{"compound": "Co1 Nb6 Pt1", "space_group": "Pm-3, No. 200", "method": "PET-OMat-S (machine-learned potential)", "isotropic shear modulus μ (Hill approximation) [GPa]": 88.91, "Hill-averaged Young's modulus [GPa]": 230.6, "elastic tensor component C11 [GPa]": 380.9, "elastic tensor component C12 [GPa]": 93.45, "elastic tensor component C44 [GPa]": 63.80, "Poisson's ratio (Voigt–Reuss–Hill average)": 0.297}
{"compound": "Cd2HgO3", "space_group": "Imm2", "method": "r2SCAN", "isotropic shear modulus μ (Hill approximation) [GPa]": 9.96, "Hill-averaged Young's modulus [GPa]": 28.94, "Poisson's ratio (Voigt–Reuss–Hill average)": 0.453, "isotropic aggregate VP [km s⁻¹]": 3.885, "polycrystalline shear wave velocity [km s⁻¹]": 1.136, "Debye temperature derived from elastic moduli [K]": 150.0}
{"compound": "Ga2 Ru3 Ta3", "space_group": "R3m, No. 160", "method": "PET-MAD-S 1.6 (machine-learned potential)", "isotropic shear modulus μ (Hill approximation) [GPa]": 69.69, "Hill-averaged Young's modulus [GPa]": 187.7, "elastic tensor component C11 [GPa]": 306.5, "elastic tensor component C12 [GPa]": 153.8, "elastic tensor component C13 [GPa]": 158.3, "elastic tensor component C33 [GPa]": 286.7}
{"compound": "P1 Sb2 Y3", "space_group": "P-3m1, No. 164", "method": "PET-OMAD-S (machine-learned potential)", "isotropic shear modulus μ (Hill approximation) [GPa]": 40.61, "Hill-averaged Young's modulus [GPa]": 102.1, "elastic tensor component C11 [GPa]": 118.9, "elastic tensor component C12 [GPa]": 35.87, "elastic tensor component C13 [GPa]": 53.42, "elastic tensor component C33 [GPa]": 108.0}
{"compound": "Cu4 Pt1 Sr1", "space_group": "P-6m2, No. 187", "method": "SevenNet-l3i5 (machine-learned potential)", "isotropic shear modulus μ (Hill approximation) [GPa]": 32.11, "Hill-averaged Young's modulus [GPa]": 86.11, "elastic tensor component C11 [GPa]": 123.0, "elastic tensor component C12 [GPa]": 65.46, "elastic tensor component C13 [GPa]": 72.00, "elastic tensor component C33 [GPa]": 151.4}
{"compound": "Ag2 Hg1 S1 Se3 Sn1", "space_group": "Cm, No. 8", "method": "PET-OMAD-S (machine-learned potential)", "isotropic shear modulus μ (Hill approximation) [GPa]": 13.23, "Hill-averaged Young's modulus [GPa]": 36.59, "Poisson's ratio (Voigt–Reuss–Hill average)": 0.382, "isotropic aggregate VP [km s⁻¹]": 3.316, "polycrystalline shear wave velocity [km s⁻¹]": 1.447, "Debye temperature derived from elastic moduli [K]": 163.4}
{"compound": "RbKGe2H6", "space_group": "Pm", "method": "PET-OMat-S (machine-learned potential)", "isotropic shear modulus μ (Hill approximation) [GPa]": 6.63, "Hill-averaged Young's modulus [GPa]": 16.26, "Poisson's ratio (Voigt–Reuss–Hill average)": 0.226, "isotropic aggregate VP [km s⁻¹]": 2.767, "polycrystalline shear wave velocity [km s⁻¹]": 1.646, "Debye temperature derived from elastic moduli [K]": 204.3}
{"compound": "C1 O2", "space_group": "P42/mnm, No. 136", "system": "started as P42/mnm", "method": "LDA", "isotropic shear modulus μ (Hill approximation) [GPa]": 7.03, "Hill-averaged Young's modulus [GPa]": 18.21, "E − E(Pbcn) [meV per atom]": -7.29, "Poisson's ratio (Voigt–Reuss–Hill average)": 0.296, "experiment": "C1 O2 (Pa-3): Poisson's ratio = 0.26 (80 K); C1 O2 (solid, Pa-3): Young's modulus = 13.12 GPa (80 K)"}